{"compound": "LiCoSc2", "space_group": "Fm-3m", "method": "DFT (LDA)", "bulk modulus B [GPa]": 95}
{"compound": "In4BPAs4", "space_group": "I4mm", "method": "PET-OMAD-S (machine-learned potential)", "remark": "without LO-TO splitting", "maximum zone-center phonon frequency (no LO-TO splitting) [cm^-1]": 774}
{"compound": "Na2CuBr3", "space_group": "P-3m1", "method": "PET-MAD-S 1.6 (machine-learned potential)", "formation energy per atom [eV per atom]": -1.34}
{"compound": "Cd5Se2Te3", "space_group": "Cm", "method": "PW91", "remark": "doubtful: it includes the strain energy of another functional's geometry", "formation energy per atom [eV per atom]": -0.52}
{"compound": "WMoS4", "space_group": "P-6m2", "expt.": "Mo0.5W0.5S2 (alloy, 2H, P63/mmc): smallest direct gap = 1.94 eV (80 K, reflectance spectroscopy)", "method": "DFT-PBEsol", "calculated E_g (direct) [eV]": 1.530}
{"compound": "Mg2ScPO2", "space_group": "I4/mmm", "system": "at 4 gigapascals", "method": "DFT-PBEsol", "lattice parameter along the a axis [angstrom]": 3.812, "lattice constant c [angstrom]": 10.75, "mass density [g cm⁻³]": 3.327, "⟨d_NN⟩ [angstrom]": 2.129}
{"compound": "Zn6MoWN8", "space_group": "Pm", "system": "+0.5% biaxial strain in the (010) plane", "method": "DFT-r2SCAN", "m_e* [m_e]": 1.53}
{"compound": "Ruddlesden-Popper distrontium titanate", "system": "(100)-plane biaxial strain: -0.75%", "expt.": "unstrained Sr2TiO4 (I4/mmm): band gap = 3.25 eV (powder, photoelectrochemical photocurrent spectrum)", "method": "B3LYP", "calculated energy band gap [eV]": 3.80}
{"compound": "Nb2SiAs", "space_group": "P63/mmc", "method": "MACE-MPA-0 (machine-learned potential)", "lowest zone-centre optic mode frequency (negative when imaginary) [cm^-1]": 103.7}
{"compound": "BaSr2O3", "space_group": "P-3m1", "system": "P3m1 order with 33% unlike pairs", "method": "DFT-PBEsol", "cell volume per atom [A^3/atom]": 18.1}
{"compound": "LaMn4Al8", "space_group": "I4/mmm", "method": "DFT-PBEsol", "DOS within ~0.4 eV of E_F [states/eV per atom]": 0.723, "spin polarization near the Fermi level [%]": -13.72, "largest local magnetic moment (spin contribution) [μB]": 2.095}
{"compound": "In2PAs", "space_group": "P3m1", "method": "GFN1-xTB (tight binding)", "cell volume per atom [A^3/atom]": 27.2}